Calculated properties

orthorhombic Fe2MoB4 (Immm, #71) (+2.25% biaxial strain in the (100) plane) was studied in DFT-PBE, where its magnetization M equals 0.2 μB/atom.

rhombohedral Mo6NaSe8 (R-3, #148) (at 2 GPa) was studied in r2SCAN+rVV10, where its average DOS within approximately ±0.4 eV of the Fermi level equals 0.496 states/eV per atom.

bcc Fe (Im-3m) (+3% biaxial strain in the (001) plane, other dimensions held) was studied in EAM (force field), where its E_strained − E_unstrained equals 24.87 meV/atom and its avg. in-plane stress (+ = tension) equals 10.78 GPa.

Within MACE-MPA-0 (machine-learned potential), CaCoSO (Cmcm) (remark: without LO-TO splitting) is found to have a top zone-centre optical mode of 337 1/cm.

cubic VC (Fm-3m, #225) (on the lattice of TaC) was studied in SCAN, where its magnetization M equals 0.2 μB/atom.

tetragonal RuO2 (P4_2/mnm, #136) (+0.5% uniaxial strain along [001]) was studied in PW91, where its atomic volume equals 11 Å3/atom. Experimentally, unstrained RuO2 (P42/mnm) has a volume of 10.46 Å³/atom (diffraction).

Within DFT-r2SCAN, Ru4Ge3Si (R3) (+2% biaxial strain in the (0001) plane) is found to have a relative change in the (0001) interplanar spacing of -1.050 %.

trigonal Al2LuLaO6 (P-3m1, #164) was studied in SevenNet-0 (machine-learned potential), where its VRH shear modulus G equals 61.39 GPa, its polycrystalline Young's modulus (Hill) equals 163.4 GPa, its elastic constant C11 equals 196.0 GPa, its elastic constant C12 equals 118.5 GPa, its elastic constant C13 equals 146.3 GPa and its elastic constant C33 equals 269.4 GPa.